Computed values

Task: estimate the MACE-MPA-0 (machine-learned potential) result for Ni2AuSn [P42/mmc].
Answer: bulk modulus 143 GPa

Task: estimate the r2SCAN result for HgPb2S2Te [P3m1, #156].
Answer: bulk modulus 27 GPa

Q: What does MACE-MPA-0 (machine-learned potential) give for ScZnTl [P63/mmc]?
A: The bulk modulus is 75 GPa.

Task: estimate the PBEsol result for L12 Pd3Fe [Pm-3m].
Answer: bulk modulus 200 GPa
In experiments on Pd3Fe (Pm-3m), the bulk modulus is 183 GPa (atomically ordered cubic (Cu3Au type), high-pressure powder neutron diffraction).

Task: estimate the PBEsol result for O4SiTi [F-43m, #216].
Answer: bulk modulus 116 GPa

Task: estimate the PET-OMat-S (machine-learned potential) result for GdIr4Mg [F-43m, #216].
Answer: bulk modulus 195 GPa

Q: What does SevenNet-l3i5 (machine-learned potential) give for Ag2CdIn [Pmm2, #25]?
A: The bulk modulus is 60 GPa.

Q: What does LDA give for SnSi7 [P-43m] (on the lattice of GeSi7)?
A: The bulk modulus is 111 GPa.